rocksalt CdO was studied in PBE, where its E$_{form}$ equals -0.99 eV/atom. When it is measured, the formation enthalpy is -257 kJ/mol (rock salt, 298.15 K, dissolution calorimetry in 37% HCl).

A (110) slab of thortveitite-type Lu$_{2}$Si$_{2}$O$_{7}$ (10.6 Å thick layer) was studied in HSE06@PBE, where its theoretical energy band gap equals 5.93 eV. As measured, bulk Lu2Si2O7 (C2/m) has an optical gap of 7.15 eV (10 K, exciton peak in synchrotron VUV luminescence excitation).

A 2D sheet of CdCl2-type CdBr$_{2}$ (3-layer) was studied in PBE+D3(BJ), where its cleavage energy equals 0.21 J/m^2.

A neutral Ti vacancy in TiSi (space group Cmmm) (32-atom cell) was studied in WC, where its N(E) within ~0.4 eV of E$_{F}$ equals 0.656 states/eV per atom.